First-principles data

Crystal & Space group & System & Functional & Remark & Result & observed \\
\hline
pyrite-type palladium disulfide & Pa3̄ & - & rVV10 & - & theoretical density 5.203 g/cm^3; average nearest-neighbour interatomic distance 2.229 angstrom; lattice parameter a 6.016 angstrom; average distance from the S site to its 4 nearest neighbors 2.433 angstrom & PdS2 (Pbca): density 4.91 g/cm³ \\
EuAl₂Si₂ & P3̄m1 & +1.5% uniaxial strain along [0001] & PBE & - & lattice parameter a 4.181 angstrom; lattice constant c 7.107 angstrom; theoretical density 4.046 g/cm^3; average nearest-neighbour interatomic distance 2.629 angstrom; shortest Al–neighbor distance in the first coordination shell 2.519 angstrom; longest Al–X distance (X = first-shell neighbor) 2.600 angstrom & unstrained EuAl2Si2 (P-3m1): a = 4.18, c = 7.252 Å (295 K, powder X-ray diffraction) \\
BeO & F-43m & - & GW (G0W0 from PBE) & - & calculated min. direct gap 10.18 eV & BeO (wurtzite, P63mc): band gap 10.6 eV \\
HfMoSe2Te2 & - & sheet & PBE & - & DOS within ~0.2 eV of E_F 0.582 states/eV per atom & - \\
Pb₈S₃Se₅ & Pm & - & PBEsol & - & V/N 27 A^3/atom & - \\
LiScS2 & R-3m & - & SCAN & - & V/N 18 A^3/atom & - \\
cobalt diantimonide (CoSb₂) & Pnnm & - & PBE & - & E_form -0.2 eV atom⁻¹ & CoSb2 (P21/c): formation enthalpy -54 kJ/mol (298 K) \\
pseudobrookite-type magnesium dititanate & - & -1% biaxial strain in the (100) plane & optB88-vdW & doubtful & harmonic mean of the directional hole effective masses 1.033 m_0 & - \\
kappa-aluminum oxide & - & -2.4% biaxial strain in the (010) plane & PBE & doubtful & harmonic mean of the directional hole effective masses 1.588 m_0 & - \\
Si2N2O & Cmc21 & +1% uniaxial strain along [001], other dimensions held & PBE & - & lowest Γ-point phonon frequency excluding acoustic modes (imaginary reported as negative) 167.9 1/cm; mean electronic dielectric constant ε_∞ 3.360; static refractive index n(0) averaged over directions 1.833 & unstrained Si2N2O (sinoite, Cmc21): refractive index 1.855 (at 589 nm, greatest principal value) \\
orthorhombic PtSi & Pnma & +1.6% uniaxial strain along [001], other dimensions held & PET-OMAD-S (machine-learned potential) & - & ΔE vs. the undeformed cell 3.403 meV/atom; uniaxial stress (tension positive) 4.476 GPa & - \\
In3GaTe4 & P3m1 & -2% biaxial strain in the (0001) plane & PBE+D3 & - & harmonic mean of the directional hole effective masses 0.133 m_0; ΔE vs. the undeformed cell 5.287 meV/atom; mean biaxial stress (tension positive) -1.264 GPa & - \\
TaNbFe₄In₂ & R3̄m & +2.4% biaxial strain in the (0001) plane & TPSS & - & calculated E_gap 0.0 eV & - \\
CuSbBr₄ & P2/m & at 1 GPa & PET-OMAD-S (machine-learned potential) & - & V/N 27 A^3/atom & - \\
Zn₂AsBr & P3m1 & - & PBE+D3(BJ) & - & calculated E_gap 0.0 eV & - \\
Bi4SbO4Br & C2/m & - & PBE+D3(BJ) & - & V/N 20 A^3/atom & - \\
Ni₃Cu₃InSn & Pmm2 & - & PET-OMat-S (machine-learned potential) & - & V/N 15 A^3/atom & - \\
MnAl₂Te₄ & I4̄2m & +5.4% shear strain between [001] and [100] & PBE & - & harmonic mean of the directional hole effective masses 0.719 m_0; largest local magnetic moment (spin contribution) 4.055 Bohr magnetons; ΔE vs. the undeformed cell 5.042 meV/atom; shear stress τ 0.941 GPa & - \\
CoZnIrO₄ & P4₁22 & - & PBE+U & - & V/N 11 A^3/atom & - \\
Ge₇Si & Cmm2 & -1% biaxial strain in the (001) plane & PET-OMat-S (machine-learned potential) & - & ΔE vs. the undeformed cell 2.095 meV/atom; mean biaxial stress (tension positive) -1.456 GPa & - \\
Na₄BN₂Cl & P4/mmm & - & PBE & - & calculated E_gap 0.9 eV & - \\
Au₂PbP₂ & Cmcm & - & PBE & - & DOS within ~0.2 eV of E_F 0.338 states/eV per atom & - \\
MnSe & P63/mmc & +3.6% biaxial strain in the (11-20) plane & PBEsol & not the ground state & lattice parameter a 3.842 angstrom; lattice constant c 5.873 angstrom; theoretical density 6.114 g/cm^3; average nearest-neighbour interatomic distance 2.609 angstrom; shortest Se–neighbor distance in the first coordination shell 2.609 angstrom; longest Se–X distance (X = first-shell neighbor) 2.679 angstrom & unstrained MnSe (NiAs type, P63/mmc): a = 3.87, c = 6.3 Å (powder, 4.2 K, neutron diffraction); unstrained MnSe (cubic, Fm-3m): density 5.35 g/cm³ \\
Hf₂ZrTiO₈ & P4̄2m & +0.75% uniaxial strain along [100] & PET-OMAD-S (machine-learned potential) & - & ΔE vs. the undeformed cell 0.559 meV/atom; uniaxial stress (tension positive) 2.117 GPa & - \\